- CaCdSn2O6 (R3): PBEsol+D3 directional harmonic mean hole mass ⟨1/m_h*⟩⁻¹ 2.088 m₀
- (11-20)-oriented layered LiMoO₂ surface (R-3m, No. 166), film 5.5 angstroms in thickness: DFT (PBEsol) conduction band minimum below the vacuum level 3.05 eV
- ordered BiSbS₁.₅Te₁.₅ (Cm, No. 8), two-dimensional (2D) nanosheet, 1-layer-thick film: HSE06 hybrid DFT calculated smallest direct gap 1.544 eV
- Eu-Zn compound EuZn₃ (Fm-3m, No. 225): MACE-MPA-0 (machine-learned potential) average volume per atom 20.2 A^3/atom
- (100)-oriented C54-TiSi₂ surface, film 6.0 angstroms in thickness: DFT-LDA electron work function 4.21 eV; vs experiment: TiSi2 (Fddd): work function = 4.1 eV
- α-cristobalite SiO2 (P41212): HSE06@PBE calculated smallest direct gap 7.408 eV; vs experiment: SiO2 (P42/mnm): optical gap = 8.75 eV (single crystal, 290 K, optical absorption threshold)
- (11-20)-oriented TiWCP surface (R3m, No. 160), film 9.4 angstroms in thickness: r2SCAN meta-GGA electron work function 4.24 eV
- ordered RuGe₀.₂₅Si₀.₇₅ (R3, No. 146), neutral Ru vacancy (next to 1 Ge, 6 Ru and 6 Si), cell size N_atoms = 32: r2SCAN meta-GGA calculated electronic gap between occupied and empty levels 0.000 eV
- Sn₃S₂Se₄ (P-3m1, No. 164), I atom occupying a Se lattice site (site 1 of 2), 1 out of 16: r2SCAN+D3(BJ) substitution energy 0.11 eV
- TaVN2 (Imm2), (100) surface, 7.2 Å film: DFT (PBEsol) (remark: doubtful: it includes the strain energy of another functional's geometry) surface energy γ 3.56 J m-2
- Zr-Nb compound ZrNb (P2₁/m, No. 11), (001) slab, film 11.3 angstroms in thickness: DFT (PBEsol) electron work function 3.44 eV
- Ti₄PdPt₃Sn₂Si₂ (Cmm2, No. 35): DFT (PBEsol) conduction-band effective mass 1.25 m₀
- (100)-oriented SnGeSi₄ surface (Imm2, No. 44), hydrogen-terminated film, 6.0 Å thick: HSE06@PBE valence band maximum below the vacuum level 4.93 eV
- gallium aluminum nitride Ga₂AlN₃ (I-4m2, No. 119), neutral antisite Ga on the Al sublattice, 30-atom cell, chemical potentials of the pure elements: DFT (PBEsol) formation energy E_f 1.75 eV
- ordered In₀.₈Al₀.₂P₀.₈As₀.₂ (Cm, No. 8), neutral antisite Al on the In sublattice (site 3 of 4), 30-atom cell, chemical potentials of the pure elements: DFT (PBEsol) formation energy E_f -0.62 eV
- Si₂GeN₄ (Imma, No. 74): DFT (PBEsol) average volume per atom 8.9 A^3/atom
- MgSn₂SSe₂ (P-3m1, No. 164), Cl atom occupying a S lattice site, 1 out of 4: r2SCAN meta-GGA (remark: doubtful) substitution energy 0.43 eV
- (11-20)-oriented CuPt-ordered GaAs₀.₅Sb₀.₅ surface (R3m, No. 160), film 4.2 angstroms in thickness: DFT (PBE) valence band maximum below the vacuum level 5.04 eV
- (100)-oriented orthorhombic ZnSb surface, film 9.4 angstroms in thickness: PBE+D3 calculated smallest direct gap 0.921 eV
- ordered Hf₀.₅Zr₀.₅C (R-3m, No. 166), neutral Hf vacancy, 32-atom cell, chemical potentials of the pure elements: PET-OMat-S (machine-learned potential) formation energy E_f 9.35 eV
- ordered Sc₀.₅In₀.₅N (C2/m, No. 12): DFT (PBEsol) minimum atomic pair distance r_min 2.189 angstrom
- GeSi2 (C2/m), (001) surface, 10.1 Å film, hydrogen-capped: SevenNet-0 (machine-learned potential) surface energy γ relative to the bulk crystal and gas-phase H₂ 0.159 J m-2
- (010)-oriented orthorhombic NiGe surface (Pnma, No. 62), film 5.1 angstroms in thickness: WC electron work function 4.38 eV
- ordered Ga₀.₇₅Al₀.₂₅As₀.₇₅Sb₀.₂₅ (Cm, No. 8): DFT (PBEsol) polycrystalline longitudinal sound velocity 4.838 km s⁻¹, polycrystalline shear wave velocity 2.761 km s⁻¹, Debye temperature Θ_D from the average sound velocity 315.1 K